Simulation summary

At the r²SCAN level, Cu shows a volume of 11.5 Å³/atom. When it is measured, the volume is 11.83 Å³/atom (diffraction).
At the PET-MAD-S 1.6 (machine-learned potential) level, Cu2Hg3Pt3 (P4mm) (biaxially strained by +0.5% in the (001) plane) shows a volume of 16.8 Å³/atom.
At the rev-vdW-DF2 level, B2NSb (P-3m1) shows a volume of 11.7 Å³/atom.
According to PET-OMat-S (machine-learned potential), AgCrSe2 (R3m) (+3% biaxial strain in the (11-20) plane) has a volume of 22.3 Å³/atom. As measured, unstrained AgCrSe2 (R3m) has a volume of 20.74 Å³/atom (300 K, diffraction).
According to PET-OMat-S (machine-learned potential), CsKCl2 (Cmcm) has a volume of 37.6 Å³/atom.
According to GGA-PBEsol, LuNi2Si2 (I4/mmm) has a volume of 14.1 Å³/atom.
At the optB88-vdW level, CdGe2O5Sn (P3m1) shows a volume of 14.9 Å³/atom.
At the GGA-PBEsol level, C3Si2Ti (P3m1) (external pressure of 5 GPa) shows a volume of 10.4 Å³/atom.